Simulation summary

## tetragonal CoCdO2 (space group P4/nmm, No. 129)
SOGGA results
remark: not the ground state
ΔH_f: -0.69 eV per atom

## rhombohedral Zn4AgLi3Pd4Ba4 (space group R3m, No. 160)
PET-OMat-S (machine-learned potential) results
VRH shear modulus G: 12.95 GPa
E_VRH: 34.63 GPa
elastic stiffness coefficient c11: 67.21 GPa
elastic stiffness coefficient c12: 36.13 GPa
elastic stiffness coefficient c13: 18.91 GPa
elastic stiffness coefficient c33: 47.97 GPa

## Mg2AgF5 (space group Cmcm)
r2SCAN-L results
calculated energy gap: 2.55 eV

## cubic Cu3Mg3As4 (space group P-43m, No. 215)
r2SCAN meta-GGA results
ΔH_f: -0.23 eV per atom

## monoclinic Pb2LiKS3 (space group Cm, No. 8)
DFT (PBEsol) results
cell volume per atom: 30.4 Å³/atom

## Ti3SiB (space group Cmcm)
BEEF-vdW results
density of electronic states g(E) within roughly 0.2 eV on either side of the Fermi level: 0.738 states/eV per atom

## orthorhombic Ru5Mo (space group Cmmm, No. 65), at 6 GPa
vdW-DF2 results
cell volume per atom: 14.9 Å³/atom

## MoO3-II (space group P21/m), -1.5% biaxial strain in the (001) plane
DFT-LDA results
cell volume per atom: 11.7 Å³/atom
lab value: unstrained MoO3 (Pnma): volume = 12.69 Å³/atom (diffraction)

## rhombohedral GaTi2C (space group R3m, No. 160), -1% uniaxial strain along [1-100]
r2SCAN meta-GGA results
lattice constant a: 3.038 angstrom
c: 20.22 angstrom
calculated density: 5.438 g cm⁻³
average distance from each atom to its closest neighbor: 2.274 angstrom
shortest center-to-vertex distance in the Ti coordination polyhedron: 2.080 angstrom
longest Ti–X distance (X = first-shell neighbor): 2.118 angstrom

## BaSrTi2O6 (space group Cm)
DFT (PBEsol) results
cell volume per atom: 12.3 Å³/atom

## Rb4CuAu3O8 (space group Cm), at 1.5 GPa
PBEsol+DMFT results
largest paramagnetic-state d-shell local moment at long times: 0.000 μ_B
maximum short-time (τ = 0) d-shell moment: 0.827 μ_B

## 4H-SiC (space group P63mc)
HSE06 hybrid DFT results
calculated energy gap: 3.17 eV
lab value: band gap = 3.26 eV (4H polytype)